DFT results

Calculations on HfS$_3$SeZr (P3m1, trigonal) (+1% uniaxial strain along [0001]) with GW (G₀W₀@PBE) yield a computed smallest direct gap of 2.056 eV.

With PBEsol+D3, we obtain for AsGa$_6$P$_5$ (P3m1, trigonal) a volume of 20.7 Å³/atom.

With GLLB-SC, we obtain for GeMgO$_6$Ti$_2$ (R3, rhombohedral) (+3% biaxial strain in the (11-20) plane) (remark: doubtful) a mean electron mass of 2.21 m_e.

Calculations on rock-salt NaBr (Fm-3m) (+1.5% biaxial strain in the (001) plane) with HSE06 yield a computed smallest direct gap of 5.360 eV. When unstrained NaBr (Fm-3m) is measured, the band gap is 7.1 eV.

Calculations on Cu$_3$PS$_4$ (Pm, monoclinic) with PBEsol yield a volume of 17.2 Å³/atom. When Cu3PS4 (Pmn21) is measured, the volume is 17.52 Å³/atom (diffraction).

With r2SCAN, we obtain for Cl$_2$Cu (P4/mmm, tetragonal) (remark: doubtful) a density of states within about 0.2 eV of the Fermi level of 0.475 states/eV per atom.

Calculations on MnNi$_6$Pt$_5$ (P4/mmm, tetragonal) (+1% biaxial strain in the (001) plane) with PET-OMat-S (machine-learned potential) yield a volume of 13.2 Å³/atom.

With EAM (force field), we obtain for TiPd5 (F-43m) a shear modulus (Hill average) of 44.27 GPa, a Young's modulus (Hill average) of 121.8 GPa, an elastic constant C11 of 207.0 GPa, an elastic constant C12 of 140.3 GPa and an elastic constant C44 of 53.52 GPa.